Simulation summary

crystal, space group, case, functional, E_f [eV atom⁻¹], measured
gamma-TiFeH2, Cmmm, -, DFT-PBE, -0.29, -
Lu4Pt7Ga6, Im-3m, -, DFT-r2SCAN, -1.12, -
Co2NiGe2, P-6m2, -, DFT-r2SCAN, -0.07, -
orthorhombic La-Mg-Ga compound LaMgGa, Imma, ISPIN = 1, DFT-r2SCAN, -0.46, -
NaAl(CO3)2, R-3, -, DFT-HSE06, -2.00, -
rhombohedral Cs2KCr3F12 (cesium potassium chromium fluoride), R-3m, -, DFT-r2SCAN, -3.16, -
orthorhombic Zr-Mn-Al compound ZrMnAl, Amm2, -, DFT-r2SCAN, -0.42, -
triclinic LiMnRuBr6 (lithium manganese ruthenium bromide), P-1, -, r2SCAN+U+rVV10, -0.95, -
Ba2CrOsO6, P-6m2, -, DFT-r2SCAN, -2.39, -
monoclinic Na5Sc3Zr2Se10 (sodium scandium zirconium selenide), C2/m, ISPIN = 1, r2SCAN+rVV10, -1.72, -
orthorhombic NiFe(CN)4, Cmmm, -, DFT-r2SCAN, 0.31, -
orthorhombic MgBr2 (magnesium bromide), Ibam, ISPIN = 1, r2SCAN+rVV10, -1.59, "MgBr2 (P-3m1): formation enthalpy -524.2 kJ/mol, or -1.811 eV/atom (powder, 298 K, solution calorimetry)"